r²SCAN gives Al₉Y₂La (C2/m, no. 12) a unit-cell parameter a of 9.714 Å, a unit-cell parameter b of 5.608 Å and a c lattice constant of 9.347 Å.
r²SCAN predicts that Cr substituting for Si in Zn2SiO4 (I-42d) (1 in 4) has a unit-cell parameter a of 7.032 Å, a c lattice constant of 6.517 Å, an average distance from the dopant site to its 4 nearest neighbors of 1.773 Å and a volumetric strain based on volume per atom of 1.737 %.
r²SCAN predicts that Pb₃La₅Se (P6₃/mcm, no. 193) has a unit-cell parameter a of 9.718 Å and a c lattice constant of 7.231 Å.
r²SCAN gives Rh₆SrAs₄ (P-6m2, no. 187) a unit-cell parameter a of 7.242 Å and a c lattice constant of 3.836 Å. When it is measured, a = 7.214, c = 3.823 Å (diffraction).
r2SCAN+D3(BJ) gives substitutional I on the Se site (site 1 of 2) in Hf₅S₆Se₄ (C2/m, no. 12) (1/12 substitution) a unit-cell parameter a of 13.74 Å, a unit-cell parameter b of 3.681 Å, a c lattice constant of 14.21 Å, an average distance from the dopant site to its 3 nearest neighbors of 2.974 Å and a volumetric strain based on volume per atom of 0.987 %.
r²SCAN predicts that substitutional Zr on the Hf site in Hf₄SiP (P4/mcc, no. 124) (1/16 substitution) has a unit-cell parameter a of 6.449 Å, a c lattice constant of 5.225 Å, an average distance from the dopant site to its 15 nearest neighbors of 3.146 Å and a volumetric strain based on volume per atom of 0.295 %.
r2SCAN+D3(BJ) predicts that substitutional Sb on the vanadium site in V₂WTaSe₈ (Imm2, no. 44) (1/4 substitution) has a unit-cell parameter a of 3.426 Å, a unit-cell parameter b of 25.51 Å, a c lattice constant of 5.938 Å, an average distance from the dopant site to its 6 nearest neighbors of 2.671 Å and a volumetric strain based on volume per atom of 4.456 %.
r²SCAN gives substitutional Mg on the Ca site in scheelite-type calcium molybdate (I4₁/a, no. 88) (1/8 substitution) a unit-cell parameter a of 5.197 Å, a c lattice constant of 11.28 Å, an average distance from the dopant site to its 8 nearest neighbors of 2.342 Å and a volumetric strain based on volume per atom of -2.029 %.
HSE06 predicts that substitutional Sr on the Ca site (next to 7 Se) in CaAsSe₃ (P1, no. 1) (16.7% Sr doping) has a unit-cell parameter a of 5.974 Å, a unit-cell parameter b of 6.001 Å, a c lattice constant of 8.339 Å, an average distance from the dopant site to its 7 nearest neighbors of 3.162 Å and a volumetric strain based on volume per atom of 1.416 %.
r²SCAN predicts that germania (Cc, no. 9) has a unit-cell parameter a of 5.128 Å, a unit-cell parameter b of 8.882 Å, a c lattice constant of 8.526 Å, a ρ_calc of 3.581 g cm⁻³, a ⟨dNN⟩ of 1.740 Å and a ∠(a, c) of the conventional cell of 91.83 deg. Experimentally, GeO2 (tetragonal, P42/mnm) has a density of 6.24 g/cm³.
r2SCAN+D3(BJ) gives substitutional O on the Se site in 2H-niobium diselenide (1/16 substitution) a unit-cell parameter a of 3.427 Å, a c lattice constant of 12.94 Å, an average distance from the dopant site to its 3 nearest neighbors of 2.061 Å and a volumetric strain based on volume per atom of -1.459 %.
r²SCAN gives substitutional Mg on the Ir site in Ir₃Nb (Pm-3m, no. 221) (1/24 substitution) a unit-cell parameter a of 3.906 Å, an average distance from the dopant site to its 12 nearest neighbors of 2.792 Å and a volumetric strain based on volume per atom of 0.492 %.
r²SCAN gives BiMnS₂Br (C2/m, no. 12) (remark: not the ground state) a unit-cell parameter a of 12.73 Å, a unit-cell parameter b of 3.936 Å and a c lattice constant of 9.528 Å. As measured, BiMnS2Br (C2/m) has a = 12.767, b = 3.947, c = 9.574 Å (on the paper's own axes).
r²SCAN predicts that substitutional Cu on the Rh site in Rh₄MgSr (F-43m, no. 216) (6.25% Cu doping) has a unit-cell parameter a of 7.473 Å, an average distance from the dopant site to its 6 nearest neighbors of 2.639 Å and a volumetric strain based on volume per atom of -0.457 %.
r²SCAN gives PdPt₄MgSb (P4/mmm, no. 123) a unit-cell parameter a of 3.960 Å and a c lattice constant of 7.542 Å.
r²SCAN gives substitutional Si on the In site in chalcopyrite silver indium sulfide (1/8 substitution) a unit-cell parameter a of 5.886 Å, a c lattice constant of 11.23 Å, an average distance from the dopant site to its 4 nearest neighbors of 2.159 Å and a volumetric strain based on volume per atom of -1.268 %.
r²SCAN predicts that InNi₅P (P4/mmm, no. 123) has a unit-cell parameter a of 3.652 Å and a c lattice constant of 6.369 Å.
r²SCAN predicts that BaRhCu2 (R3m) has a unit-cell parameter a of 4.315 Å and a c lattice constant of 16.20 Å.
HSE06 gives Rb substituting for Cs in Cs2PtSSe (Imm2) (12.5% Rb) a unit-cell parameter a of 3.755 Å, a unit-cell parameter b of 10.57 Å, a c lattice constant of 7.719 Å, an average distance from the dopant site to its 17 nearest neighbors of 3.943 Å and a volumetric strain based on volume per atom of -1.031 %.
HSE06 gives substitutional Ge on the Bi site (6-fold site) in TiBi₂SrO₆ (R3, no. 146) (1/6 substitution) a unit-cell parameter a of 5.776 Å, a c lattice constant of 14.99 Å, an average distance from the dopant site to its 6 nearest neighbors of 2.313 Å and a volumetric strain based on volume per atom of -4.184 %.
r²SCAN predicts that substitutional As on the Se site (9-fold site) in barium titanium selenide (P3m1, no. 156) (5.56% As doping) has a unit-cell parameter a of 4.569 Å, a c lattice constant of 7.529 Å, an average distance from the dopant site to its 9 nearest neighbors of 3.058 Å and a volumetric strain based on volume per atom of -0.090 %.
r²SCAN gives substitutional As on the Ge site in PdBaGeSi₂ (I4mm, no. 107) (1/5 substitution) a unit-cell parameter a of 4.463 Å, a c lattice constant of 10.40 Å, an average distance from the dopant site to its 5 nearest neighbors of 2.708 Å and a volumetric strain based on volume per atom of 0.292 %.
r²SCAN gives Zr2RuPd (P4/mmm) a unit-cell parameter a of 3.254 Å and a c lattice constant of 6.778 Å.
r²SCAN predicts that substitutional Bi on the Sn site in SnCuPd₂ (P4/mmm, no. 123) (1/8 substitution) has a unit-cell parameter a of 4.035 Å, a c lattice constant of 3.819 Å, an average distance from the dopant site to its 12 nearest neighbors of 2.856 Å and a volumetric strain based on volume per atom of 1.186 %.
r²SCAN gives tungsten diboride (R-3m, no. 166) a unit-cell parameter a of 2.928 Å, a c lattice constant of 11.56 Å, a ρ_calc of 11.92 g cm⁻³, a ⟨dNN⟩ of 1.955 Å and a shortest interatomic distance d_min of 1.808 Å. In experiments on WB2 (hexagonal), the density is 12.75 g/cm³.
r²SCAN predicts that substitutional Rb on the Ba site (12-fold site) in Nb₂SrBa₃O₉ (P-3m1, no. 164) (1/9 substitution) has a unit-cell parameter a of 6.009 Å, a c lattice constant of 7.465 Å, an average distance from the dopant site to its 12 nearest neighbors of 3.076 Å and a volumetric strain based on volume per atom of -0.682 %.
r²SCAN predicts that Pt₃Ti₄ZrSi₈ (Pm, no. 6) has a unit-cell parameter a of 7.189 Å, a unit-cell parameter b of 3.657 Å and a c lattice constant of 9.439 Å.
r²SCAN gives Li substituting for Cd in NaTlCdTe2 (C2/m) (1 in 6) a unit-cell parameter a of 18.16 Å, a unit-cell parameter b of 4.786 Å, a c lattice constant of 8.880 Å, an average distance from the dopant site to its 4 nearest neighbors of 2.888 Å and a volumetric strain based on volume per atom of -1.313 %.
PBEsol predicts that substitutional Y on the Gd site in InPd₂Gd (Fm-3m, no. 225) (1/8 substitution) has a unit-cell parameter a of 6.726 Å, an average distance from the dopant site to its 8 nearest neighbors of 2.903 Å and a volumetric strain based on volume per atom of -0.172 %.
r²SCAN predicts that substitutional Nb on the Ta site in Mo₆Ta (R-3, no. 148) (1/5 substitution) has a unit-cell parameter a of 11.84 Å, a c lattice constant of 2.755 Å, an average distance from the dopant site to its 8 nearest neighbors of 2.755 Å and a volumetric strain based on volume per atom of -0.002 %.
r²SCAN gives BiAuSr (P-6m2, no. 187) a unit-cell parameter a of 4.808 Å, a c lattice constant of 4.596 Å, a ρ_calc of 8.907 g cm⁻³, a ⟨dNN⟩ of 3.052 Å and a shortest interatomic distance d_min of 2.776 Å.
r²SCAN predicts that P substituting for As in CuGeAsS (R3m) (6.25% P) has a unit-cell parameter a of 3.837 Å, a c lattice constant of 18.79 Å, an average distance from the dopant site to its 4 nearest neighbors of 2.351 Å and a volumetric strain based on volume per atom of -0.414 %.